LuPt2Al2 (space group P4/nmm), +1% uniaxial strain along [110] by r²SCAN -> mean transverse strain -0.308 %
Fe4Pt4Ni (space group I4/mmm), at 16 GPa by LDA -> net moment 1.25 μB/atom
In2Al3As4Sb (space group Imm2) by GGA-PBEsol -> calculated band gap 0.63 eV
MAX-phase Cr2GaN by r²SCAN -> net moment 1.21 μB/atom
Cr5NiTe8 (space group P2/m) by r²SCAN -> volume 24.4 Å³/atom
Ca2Ta2O7 (space group C2/m) by r²SCAN -> energy of formation -3.29 eV/atom
ZnRhSi2 (space group P4/nmm), +4.5% uniaxial strain along [010] by LDA -> volume 14.1 Å³/atom
SrPdCu4 (space group P-6m2) by PET-OMat-S (machine-learned potential) -> volume 16.7 Å³/atom
Ta2N (space group P-31m), +1.2% uniaxial strain along [1-100] by GGA-PBEsol -> volume 13.2 Å³/atom
MgZn2Se3 (space group I-4m2) by GGA-PBEsol -> elastic constant C13 49.06 GPa, elastic constant C33 79.04 GPa, elastic constant C44 30.33 GPa, Poisson's ratio (Hill average) 0.329, longitudinal speed of sound in a polycrystal 4.398 km/s, transverse speed of sound in a polycrystal 2.222 km/s
Y3As2 (space group R-3m) by GGA-PBEsol -> density of states within about 0.2 eV of the Fermi level 0.781 states/eV per atom, shear modulus (Hill average) 24.30 GPa, Young's modulus (Hill average) 64.03 GPa, elastic constant C11 109.9 GPa, elastic constant C12 31.40 GPa, elastic constant C13 34.51 GPa
CoAg6Al (space group P4/mmm) by GGA-PBEsol -> volume 15.7 Å³/atom
Zn2TeSO8 (space group P-4m2) by HSE -> calculated smallest direct gap 4.476 eV
Co3Ag3Cu (space group Cm) by EAM (force field) -> volume 14.0 Å³/atom
Pb4HgS5 (space group R-3m) by vdW-DF (remark: doubtful: it includes the strain energy of another functional's geometry) -> energy of formation -0.64 eV/atom
trigonal BaSi2 (space group P-3m1), -1% uniaxial strain along [1-100] by LAK -> density of states within about 0.2 eV of the Fermi level 0.250 states/eV per atom, mean Fermi velocity 5.727 10⁵ m/s
VNb2TaSi4 (space group Pmmm), at 12 GPa by rSCAN -> density of states within about 0.2 eV of the Fermi level 0.521 states/eV per atom
HfSnPtSe6 (space group P3m1) by MS1 (remark: doubtful: it includes the strain energy of another functional's geometry) -> energy of formation -0.69 eV/atom
UAs2O6 (space group P-3m1) by r²SCAN (remark: doubtful) -> mean electron mass 3.06 m_e
InBi (space group P-6m2), -2% uniaxial strain along [0001] by LDA -> mean Fermi velocity 9.502 10⁵ m/s
IrWO4 (space group I4_1md), +0.8% uniaxial strain along [100] by GGA-PBEsol -> volume 11.1 Å³/atom
Mg3Hg4Se2Te5 (space group R3m), +0.8% uniaxial strain along [0001] by GGA-PBEsol -> volume 32.1 Å³/atom
Ag2Te2Se (space group C2/m), -4.5% biaxial strain in the (001) plane by r²SCAN -> longest distance from Te to its first shell of neighbours 2.880 Å, strain normal to the (001) plane 5.191 %
CaNi2AlGa (space group I-4m2) by MACE-MPA-0 (machine-learned potential) -> bulk modulus 76 GPa
HfN (space group P-62m), -1.5% biaxial strain in the (0001) plane by SOGGA -> energy relative to the unstrained cell 9.096 meV/atom, mean in-plane stress, positive in tension -7.816 GPa
TaNbRu3 (space group I4mm) by BEEF-vdW (remark: doubtful: it includes the strain energy of another functional's geometry) -> energy relative to the Cmcm order -0.692 meV/atom
AgAlS2 (space group Pna2_1), -1.5% uniaxial strain along [001] by r²SCAN -> volume 21.2 Å³/atom; vs measured: unstrained AgAlS2 (P3m1): volume = 18.14 Å³/atom (diffraction)
Ti5Pb3 (space group P6_3/mcm), on the lattice of Ti5Sn3 by r²SCAN -> calculated band gap 0.00 eV
Li4CuBr5 (space group R3m) by HSE -> volume 24.7 Å³/atom
Ti4InPbN2 (space group P-6m2) by PET-MAD-S 1.6 (machine-learned potential) -> shear modulus (Hill average) 62.72 GPa, Young's modulus (Hill average) 158.8 GPa, elastic constant C11 208.7 GPa, elastic constant C12 78.01 GPa, elastic constant C13 65.90 GPa, elastic constant C33 184.1 GPa
In3Al2P2N2As (space group Pm), +1% uniaxial strain along [001] by SG4 -> energy relative to the unstrained cell 0.724 meV/atom, uniaxial stress, positive in tension 1.236 GPa
Ag2HgSiSTe3 (space group Cm) by HSE -> calculated smallest direct gap 1.084 eV